[PBEsol] zinc-blende InSb (F-43m), -2% uniaxial strain along [110] (remark: without LO-TO splitting): highest phonon wavenumber at q = 0 (without LO–TO splitting) = 177 1/cm [measured: unstrained InSb (zincblende, F-43m): highest zone-centre phonon = 179.6 cm⁻¹ (300 K, polarized micro-Raman)]
[r2SCAN] Sn3RuSr (#107): E_f = -0.37 eV atom⁻¹